Computed values

galena (PbS) | MS2 | volume 26.0 Å³/atom; vs experiment: volume = 25.86 Å³/atom (120 K, diffraction)
AuGaCl4 [C2/m], at 3 GPa | PBE+D3 | volume 22.2 Å³/atom
monoclinic ZnNi<sub>2</sub>PdSb<sub>4</sub> [P2/m, No. 10], (100) biaxial strain, ε = +3% | PBE | cell parameter a 5.202 angstrom | b-axis lattice constant 4.265 angstrom | lattice parameter c 7.420 angstrom | density 7.831 g/cm³ | mean nearest-neighbor separation 2.638 angstrom | distance from zinc to the closest atom in its first coordination shell 2.601 angstrom
rock-salt InSe [Fm-3m, No. 225] | LDA | DOS near E<sub>F</sub> (about ±0.2 eV) 0.486 states/eV per atom | average Fermi velocity 8.712 10⁵ m/s | modulus of rigidity (Hill average) 18.96 GPa | Young's modulus (Voigt–Reuss–Hill average) 51.57 GPa
TaWCr₂P₄ [Amm2], under 6 GPa | rSCAN | DOS near E<sub>F</sub> (about ±0.2 eV) 0.377 states/eV per atom
tetragonal HfAl<sub>2</sub>MgO<sub>6</sub> [P4/mmm, No. 123], at 6 GPa | PBE (remark: doubtful) | directionally averaged hole effective mass (harmonic mean) 0.916 m₀
rock-salt AlAs [Fm-3m] | PBE+D3(BJ) | volume 17.9 Å³/atom; vs experiment: AlAs (F-43m): volume = 22.67 Å³/atom (diffraction)
Na2CoGe2O6 [Fdd2] | PBE+U | ΔE<sub>f</sub> -2.01 eV atom⁻¹
cubic Rh<sub>2</sub>CuO<sub>4</sub>, -0.75% uniaxial deformation along [110] | PBEsol (remark: doubtful) | mean ε<sub>trans</sub> 0.296 %
cubic BaTiO3 [Pm-3m], at 4 GPa, started as I4/mcm | r2SCAN | volume 12.5 Å³/atom; vs experiment: BaTiO3 (Pm-3m) at ambient pressure: volume = 13.61 Å³/atom (diffraction)
InAlN2 [R-3m] | PBE | cell parameter a 3.103 angstrom | lattice parameter c 15.42 angstrom | density 6.579 g/cm³ | mean nearest-neighbor separation 2.158 angstrom
TiNb3C2N2 [P3m1], +1% biaxial strain in the (0001) plane | LDA | DOS near E<sub>F</sub> (about ±0.4 eV) 0.534 states/eV per atom
orthorhombic TiSi<sub>2</sub>O<sub>6</sub> [C222, No. 21], cell parameters taken from GeSi<sub>2</sub>O<sub>6</sub> | PBEsol | calculated band gap 4.55 eV
orthorhombic VMo<sub>2</sub>WS<sub>8</sub> [Pmm2, No. 25] | GFN1-xTB (tight binding) (remark: doubtful: it relaxed to a cell whose proportions differ from the given one's by over 8%) | lowest optical-branch frequency at the BZ center (negative for an imaginary mode) 18.00 cm-1
hexagonal SiO<sub>2</sub> [P6<sub>2</sub>22, No. 180], (10-10) biaxial strain, ε = +2.4% | PBEsol | strain-induced change in total energy 9.779 meV/atom | mean in-plane stress σ<sub>∥</sub> (positive = tensile) 4.773 GPa
Hf3Ru3BiAs2 [P3], +4.5% biaxial strain in the (0001) plane | MACE-MPA-0 (machine-learned potential) | strain-induced change in total energy 35.55 meV/atom | mean in-plane stress σ<sub>∥</sub> (positive = tensile) 6.460 GPa
monoclinic AlScO<sub>3</sub> [Cm, No. 8] | rigid-ion Morse (force field) | lowest optical-branch frequency at the BZ center (negative for an imaginary mode) -40.75 cm-1
trigonal ordered In<sub>0.5</sub>Ga<sub>0.5</sub>As [P3m1, No. 156] | PBEsol | second-order elastic constant C<sub>44</sub> 25.89 GPa | Poisson's ratio (Voigt–Reuss–Hill average) 0.280 | empirically predicted hardness H<sub>V</sub> 4.705 GPa | polycrystalline P-wave velocity 4.318 km/s | polycrystalline shear wave velocity 2.388 km/s | Debye temperature from elastic wave velocities 269.4 K
GaAlNAs [P3m1], +2% biaxial strain in the (0001) plane, other dimensions held | SevenNet-l3i5 (machine-learned potential) | strain-induced change in total energy 6.886 meV/atom | mean in-plane stress σ<sub>∥</sub> (positive = tensile) 3.143 GPa
LaYO3 [C2/m], -3% biaxial strain in the (001) plane | r2SCAN | volume 14.4 Å³/atom
monoclinic AlCuCl<sub>2</sub>Br<sub>2</sub> [Cm, No. 8], +1% uniaxial deformation along [010] | PBE+D3(BJ) | longest Cl bond length in the first coordination shell 2.382 angstrom | mean ε<sub>trans</sub> -0.248 %
rhombohedral AsI<sub>3</sub> [R-3, No. 148], uniaxial [1-100] strain of +2%, laterally clamped | PBE0@PBE | calculated band gap 3.50 eV; vs experiment: unstrained AsI3 (R-3): band gap = 2.31 eV (90 K, indirect, optical absorption)
Cs2RbV2F9 [P63/mmc] | PBE+U | volume 19.3 Å³/atom
antiperovskite SnCa<sub>3</sub>O | WC | volume 21.9 Å³/atom; vs experiment: volume = 22.59 Å³/atom (diffraction)